At the DFT (PBEsol) level, a neutral Sn vacancy in SnSiO4 (space group Pc) (24-atom cell, from the pure elements) (remark: doubtful: the cell isn't fully relaxed) shows a formation enthalpy of 9.48 eV.
According to RPBE, a (11-20) slab of Li3InGa (ca. 9 Å thick, outermost indium exchanged for aluminum) has an E_vac − EF of 3.65 eV.
According to DFT (LDA), a (001) film of Sr2VO4 (about 13 Å thick) has a DOS near EF (about ±0.2 eV) of 0.365 states/eV per atom, a spin polarization near the Fermi level of 80.03 % and a largest single-site spin moment (m_max) of 0.537 μB.
According to SevenNet-0 (machine-learned potential), BaSrRuSnO6 (space group I-4, no. 82) has a volume of 13.8 Å3/atom.
At the DFT (LDA) level, Zr substituting for Ta in Li2TaNbO6 (space group R3) (1 in 4) shows a net μ_spin per cell of 0.999 μB and a largest single-site spin moment (m_max) of 0.094 μB.
According to PET-OMAD-S (machine-learned potential), NaYS2 (space group R-3m) has a volume of 22.1 Å3/atom. Experimentally, it has a volume of 22.49 Å³/atom (302 K, diffraction).
At the PBE+D3(BJ) level, a nanosheet of Bi2Te2S (space group R-3m, no. 166) (layer number N = 1) shows a nearest-neighbor distance averaged over all atoms of 3.009 Å, a thickness between the outermost atoms of 7.070 Å and a lattice parameter a of 4.225 Å.
At the hybrid DFT (HSE06) level, the (001) surface of rutile VO2 (space group P42/mnm) (4.2 Å film) (remark: doubtful: this k-mesh is coarse for a metal) shows a VBM depth below vacuum of 6.47 eV.
At the DFT (PBEsol) level, a nanosheet of MgNSe3 shows a VBM depth below vacuum of 5.40 eV.
At the HSE06@PBE level, 4H-tin diselenide shows a calculated lowest direct bandgap of 1.119 eV. When SnSe2 (CdI2 type, P-3m1) is measured, the smallest direct gap is 1.62 eV (single crystal, 300 K, forbidden direct transitions, optical absorption edge).
According to PBE+D3(BJ), BiSbN2F2 (space group C2/c) has a volume of 14.9 Å3/atom.
At the hybrid DFT (HSE06) level, the (100) rutile germania surface (4.4 Å thick film) shows an electron affinity (EA) of 5.64 eV.